GePbCSn (P-4m2, No. 115) (under biaxial strain of -0.8% in the (001) plane) was studied in PBE, where its volume equals 24.1 Å^3/atom.
Experimentally, Au (Fm-3m) has a volume of 16.88 Å³/atom (293 K, diffraction). Within PBEsol, dhcp Au (remark: doubtful) is found to have a volume of 17.0 Å^3/atom.
Within r2SCAN, VNb3O8 (Cmmm, No. 65) (under uniaxial strain of -1.2% in the [001] direction) is found to have a volume of 11.4 Å^3/atom.
Zn3Pb5O8 (Imm2) was studied in vdW-DF-C09 (remark: doubtful: it relaxed to a cell whose proportions differ from the given one's by over 8%), where its volume equals 17.7 Å^3/atom.
Within MACE-MPA-0 (machine-learned potential), Zn3CaO4 (I-42m, No. 121) is found to have a volume of 13.6 Å^3/atom.
Al2NiW (Fm-3m, No. 225) was studied in MACE-MPA-0 (machine-learned potential), where its volume equals 13.5 Å^3/atom.
Cd5SSe2Te2 (Imm2, No. 44) was studied in LDA, where its volume equals 29.1 Å^3/atom.
Experiment gives ZnSiO3 (C2/c) a volume of 11.05 Å³/atom (diffraction). Within PBEsol, ZnSiO3 (Cm, No. 8) is found to have a volume of 9.9 Å^3/atom.